Simulation summary

| Crystal | Symmetry | System | Functional | Remark | Result | measured |
|---|---|---|---|---|---|---|
| Al2Hg3S6 | R3 | Mg replacing Al (Mg_Al) (site 1 of 2), 1/6 substitution | r2SCAN meta-GGA | - | substitution energy E_sub 0.73 eV | - |
| (010) ordered MnP0.5As0.5 surface | Pmc2_1 | thickness t = 5.9 Å | AM05 | doubtful: it includes the strain energy of another functional's geometry | specific surface energy 2.31 J/m2 | - |
| (001) Al2Si2O7 surface | C2/c | thickness t = 8.8 Å | r2SCAN meta-GGA | - | specific surface energy 1.64 J/m2 | - |
| (100) MgSb2 surface | P2_1/m | thickness t = 9.1 Å | DFT (PBEsol) | - | specific surface energy 0.54 J/m2 | - |
| Cd8S4Te3Se | P3m1 | P replacing S (P_S) (site 2 of 2), doped with 25% phosphorus | PBEsol+D3(BJ) | doubtful | total magnetic moment per cell 0.184 μB; maximum local spin moment 0.021 μB | - |
| (100) C54-TiSi2 surface | - | thickness t = 4.8 Å | PW91 | - | electronic DOS in a window of about ±0.2 eV centered on the Fermi energy 0.622 states/eV per atom | - |
| L1₀-ordered AgAu | - | - | DFT (PBE) | - | electronic DOS in a window of about ±0.2 eV centered on the Fermi energy 0.296 states/eV per atom; ⟨v_F⟩ 12.19 10⁵ m/s | - |
| Cd10SeSTe8 | Pm | - | DFT (PBE) | doubtful: it includes the strain energy of another functional's geometry | heat of formation -0.56 eV per atom | - |
| Bi4Se4IBr3 | Pm | - | HSE06 hybrid DFT | doubtful: it includes the strain energy of another functional's geometry | ΔE_mix vs. Pnma BiSeI and Pnma BiSeBr 2.102 meV/atom | - |
| VO2 | - | (100)-oriented slab, with a thickness of about 9 Å | DFT (PBEsol) | - | magnetic moment per atom 0.33 μ_B/atom | - |
| ZnMgGe2Te6 | Pm | - | DFT (PBEsol) | - | D_calc 5.916 g/cc; average nearest-neighbor distance ⟨d_NN⟩ 2.772 Å; a 9.693 Å; b 4.206 Å; c-axis length 13.78 Å; β angle of the conventional unit cell 91.62 ° | - |
| wurtzite SiGe | P63mc | (11-20) surface, 7.9 Å film, hydrogen-capped | r2SCAN meta-GGA | - | excess energy per unit surface area vs. the bulk and free H2 molecules 0.242 J/m2 | - |
| Zn2MgCdSe4 | P-42m | - | PBEsol+D3(BJ) | - | conduction-band effective mass 0.10 mₑ | - |
| maslovite (BiPtTe) | - | (001) face, thickness t = 13.5 Å | optB88-vdW | - | work function Φ 4.37 eV | - |
| TiHfMg4O8 | C2/m | neutral vacancy on the O sublattice (V_O) (next to 1 Hf and 3 Mg), vs. pure elements, 28 atoms/cell | SevenNet-l3i5 (machine-learned potential) | - | formation enthalpy 7.08 eV | - |
| TaCr3CN3 | P3m1 | P replacing C (P_C), 1/4 substitution | DFT (PBEsol) | doubtful | maximum local spin moment 0.000 μB | - |
| WGeSi | - | (100) film, about 8 Å thick, with Pd for the outermost Ge | DFT (PBEsol) | - | work function Φ 4.69 eV | - |
| Rh3Ru | Pm-3m | - | DFT (PBE) | - | computed energy band gap 0.00 eV | - |
| (010) Sb2SSeTe surface | P2_1/m | thickness t = 8.1 Å | DFT (PBE) | - | electron affinity 3.69 eV | - |
| (110) ordered Si1.5Ge0.5C surface | C222_1 | thickness t = 9.1 Å | HSE06@PBE | - | computed energy band gap 1.01 eV | - |
| (100) Ge2Si surface | Imma | hydrogen-terminated film, 7.9 Å thick | DFT-LDA | - | valence band maximum below the vacuum level 4.28 eV | - |
| (11-20) α-GaLiO2 surface | - | thickness t = 7.2 Å | DFT (PBEsol) | - | computed direct gap E_g,dir 2.614 eV | bulk GaLiO2 (Pna21): band gap = 5.6 eV (powder, optical band gap) |
| AuCsSe | Cmcm | neutral vacancy on the Cs sublattice (V_Cs), vs. pure elements, 24 atoms/cell | PET-OMat-S (machine-learned potential) | - | formation enthalpy 2.40 eV | - |
| W2SSe3 | Pmn21 | neutral S-on-W antisite (next to 6 Se), 24-atom cell, from the pure elements | PET-MAD-S 1.6+D3(BJ) (machine-learned potential) | - | formation enthalpy 4.45 eV | - |